Computed values

- scheelite-type WBaO4: RPBE compression modulus 46 GPa; vs observed: bulk modulus 57 GPa
- rutile MgF2: PBE0 compression modulus 101 GPa; vs observed: bulk modulus 99.6 GPa (rutile, isothermal, ultrasonic)
- rocksalt BaO: vdW-DF-cx compression modulus 78 GPa; vs observed: bulk modulus 66.2 GPa (6-coordinated)
- corundum-type Cr2O3: r2SCANh compression modulus 242 GPa; vs observed: bulk modulus 232.5 GPa
- dolomite CaMg(CO3)2 (R-3): PBE, Reuss's bound, as under hydrostatic pressure compression modulus 84 GPa; vs observed: bulk modulus 94.9 GPa (dolomite)
- H-phase AlTi2C: HSE06+D3 compression modulus 168 GPa; vs observed: bulk modulus 139.6 GPa (300 K, resonant ultrasound spectroscopy)
- rocksalt MgS: MS2 compression modulus 82 GPa; vs observed: bulk modulus 78.9 GPa (powder, high-pressure equation of state)
- huntite-type YAl3B4O12: optB86b-vdW, Reuss's bound, as under hydrostatic pressure compression modulus 185 GPa
- alunite (KAl3S2O14H6): HSE06 compression modulus 56 GPa
- α-As: rev-vdW-DF2 compression modulus 46 GPa; vs observed: bulk modulus 63.1 GPa (298 K)
- monoclinic CaSi2O5: r2SCANh, Reuss's bound, as under hydrostatic pressure compression modulus 179 GPa; vs observed: bulk modulus 178.2 GPa (single crystal, single-crystal X-ray diffraction to 5.9 GPa)
- A15 Cr3Si: B3LYP compression modulus 86 GPa
- EuB6 (Pm-3m): rev-vdW-DF2 compression modulus 158 GPa; vs observed: bulk modulus 141 GPa
- kosmochlor (CrNaSi2O6): HSE06+D3 compression modulus 137 GPa; vs observed: bulk modulus 134 GPa (with a fitted pressure derivative of 2.0, by high-pressure x-ray diffraction, on a single crystal)
- orthorhombic LaGaO3 (Pnma): r2SCAN+rVV10 compression modulus 185 GPa; vs observed: bulk modulus 172 GPa (isothermal equation of state from diffraction to 2.2 GPa)
- Ga5Y3O12 garnet: revPBE compression modulus 144 GPa; vs observed: bulk modulus 175 GPa (garnet, single crystal, from measured elastic constants, Brillouin scattering)
- alpha-SnSe (Pnma): revPBE+D3 compression modulus 38 GPa; vs observed: bulk modulus 31.1 GPa (alpha-SnSe, GeS type, orthorhombic Pnma, synchrotron powder XRD in DAC)
- TlCl (Pm-3m): vdW-DF3-opt2 compression modulus 29 GPa; vs observed: bulk modulus 23.6 GPa
- δ3-MoN: rev-vdW-DF2 compression modulus 349 GPa; vs observed: bulk modulus 335 GPa (hexagonal delta, powder, synchrotron XRD in diamond-anvil cell)
- 2H-MoSe2 (P63/mmc): LDA compression modulus 54 GPa; vs observed: bulk modulus 45.7 GPa
- rocksalt SrSe (Fm-3m): HSEsol compression modulus 47 GPa; vs observed: bulk modulus 45 GPa (powder, high-pressure X-ray diffraction)
- rock-salt EuSe (Fm-3m): RPBE compression modulus 37 GPa; vs observed: bulk modulus 52 GPa (298 K)
- inverse spinel Fe2MgO4 (Imma), at the r2SCAN+U geometry: RPA compression modulus 180 GPa; vs observed: Fe2MgO4 (spinel, Fd-3m): bulk modulus 170.5 GPa (300 K, powder XRD equation of state)
- EuF2 (Fm-3m): HSE06+D3 compression modulus 75 GPa; vs observed: bulk modulus 64.4 GPa (fluorite, 300 K, adiabatic, ultrasonic pulse)